{"compound": "hexagonal AsCa2Cu2Sb(11-20) surface", "space_group": "P-6m2", "system": "thickness t = 8.6 Å", "method": "r²SCAN", "calculated energy gap [eV]": 0.84}
{"compound": "tetragonal CoFe4Pt3(100) surface", "space_group": "I4/mmm", "system": "thickness t = 7.5 Å", "method": "r²SCAN", "calculated energy gap [eV]": 0.00}
{"compound": "tetragonal Au3Sb2Sn(100) surface", "space_group": "I4/mmm", "system": "thickness t = 4.0 Å", "method": "HISS", "calculated energy gap [eV]": 0.00}
{"compound": "tetragonal BiPu2Sb", "space_group": "P4/mmm", "method": "HSE06", "calculated energy gap [eV]": 0.00}
{"compound": "rhombohedral AlCCr2", "space_group": "R3m", "method": "PBEsol+DMFT", "calculated energy gap [eV]": 0.00, "lab value": "AlCCr2 (P63/mmc): band gap 0 eV (a metal, no gap)"}
{"compound": "cubic CoCrFeGa(110) surface", "space_group": "F-43m", "system": "thickness t = 4.0 Å", "method": "PBEsol+DMFT", "calculated energy gap [eV]": 0.00}
{"compound": "tetragonal Sc4SrZn5(110) surface", "space_group": "P4/mmm", "system": "thickness t = 7.2 Å", "method": "r²SCAN", "calculated energy gap [eV]": 0.00}
{"compound": "cubic Co3Rh(311) surface", "space_group": "Pm-3m", "system": "thickness t = 4.3 Å", "method": "HSE06", "calculated energy gap [eV]": 0.00}
{"compound": "monoclinic SiTe5Y5", "space_group": "C2/m", "method": "r2SCAN+SOC", "calculated energy gap [eV]": 0.00}
{"compound": "hexagonal AlAuTi", "space_group": "P63/mmc", "method": "r2SCAN+D3(BJ)+SOC", "calculated energy gap [eV]": 0.00}
{"compound": "orthorhombic HfO4Zn2(010) surface", "space_group": "Pbam", "system": "thickness t = 9.6 Å", "method": "r2SCAN+rVV10", "calculated energy gap [eV]": 3.32}
{"compound": "Rh3BSn", "space_group": "I4/mcm", "system": "(100) surface, 8.6 Å film", "method": "r²SCAN", "calculated energy gap [eV]": 0.00}
{"compound": "Co2P2Zr", "system": "(100) slab, ~7 Å thick, indexed on the ordered crystal's axes, outermost Co replaced by Ni", "method": "HSE06", "calculated energy gap [eV]": 0.00}
{"compound": "hexagonal PbSe2Zn", "space_group": "P63mc", "system": "atomically thin sheet, 1-layer slab", "method": "GW (G₀W₀@HSE06)", "calculated energy gap [eV]": 1.61}
{"compound": "triclinic AlCu5Pt4(001) surface", "space_group": "P-1", "system": "thickness t = 11.5 Å", "method": "HSE06", "calculated energy gap [eV]": 0.00}
{"compound": "orthorhombic Al3As2Sb(100) surface", "space_group": "Pmn21", "system": "thickness t = 12.4 Å", "method": "TASK", "calculated energy gap [eV]": 1.72}
{"compound": "monoclinic MoNbW4", "space_group": "C2/m", "method": "PBEsol+DMFT", "calculated energy gap [eV]": 0.00}
{"compound": "MgZrSb2", "space_group": "P-3m1", "method": "HSE06", "calculated energy gap [eV]": 0.00}
{"compound": "AuTa", "system": "(101) slab, ~8 Å slab cut parallel to {221} of the cubic parent structure, with Pd occupying the outermost Au sites", "method": "r²SCAN", "calculated energy gap [eV]": 0.00}
{"compound": "CsIO3", "space_group": "Pmn21", "system": "(110) surface, 15.0 Å film", "method": "LDA", "calculated energy gap [eV]": 3.26, "lab value": "bulk CsIO3 (R3m): band gap 4.2 eV (powder)"}
{"compound": "InAl2As2Sb", "space_group": "I-4m2", "system": "(100) surface, 10.6 Å film", "method": "PBEsol", "calculated energy gap [eV]": 0.50}
{"compound": "trigonal AlCNSi", "space_group": "P3m1", "method": "PBE0", "calculated energy gap [eV]": 5.15}
{"compound": "tetragonal Ag4Cu3(100) surface", "space_group": "I4mm", "system": "thickness t = 5.6 Å", "method": "HSE06", "calculated energy gap [eV]": 0.00}
{"compound": "monoclinic Pt2S3Se", "space_group": "C2/m", "method": "HSE06+D3", "calculated energy gap [eV]": 1.54}